Simulation summary

TiMoGeC3 in P3m1, -1.6% biaxial strain in the (0001) plane by PET-MAD-S 1.6 (machine-learned potential) -> atomic volume 12.4 Å³/atom
RbVCl6 in C2/m by r2SCAN -> atomic volume 29.3 Å³/atom
CsK3Cl4 in Cmmm by PBEsol -> atomic volume 33.2 Å³/atom
SnPbGe3Si3 in Pm by PBEsol -> atomic volume 24.8 Å³/atom
Ti5TaN6 in P-3m1 by r2SCAN+SOC -> atomic volume 9.7 Å³/atom
AlB2P2Sb in P3m1 by PET-MAD-S 1.6 (machine-learned potential) -> atomic volume 16.6 Å³/atom
La3InS in Pm-3m by LDA -> atomic volume 31.3 Å³/atom
Hf4O in Pm-3m by PBEsol -> atomic volume 17.7 Å³/atom
Sc3As2S in Immm, -3% biaxial strain in the (100) plane by PBEsol -> atomic volume 18.1 Å³/atom
In3Ga5P2As6 in R3m, at 2 GPa by r2SCANh+SOC -> atomic volume 23.4 Å³/atom
La2C2N4ClF in Pm by HISS+SOC -> atomic volume 15.2 Å³/atom
ScAl2N3 in P3m1 by r2SCAN -> atomic volume 11.7 Å³/atom
Ca2MgTe3 in P-3m1 by SCAN+rVV10 -> atomic volume 30.1 Å³/atom
Cs2Ga2As2O in C2/m by PBEsol+D3 -> atomic volume 25.6 Å³/atom
α-Sn in Fd-3m, -1% uniaxial strain along [110] by r2SCAN -> atomic volume 35.2 Å³/atom; vs experiment: unstrained Sn (Fd-3m): volume = 34.19 Å³/atom (diffraction)
Sc2SbTe in P-6m2 by PET-MAD-S 1.6 (machine-learned potential) -> atomic volume 25.9 Å³/atom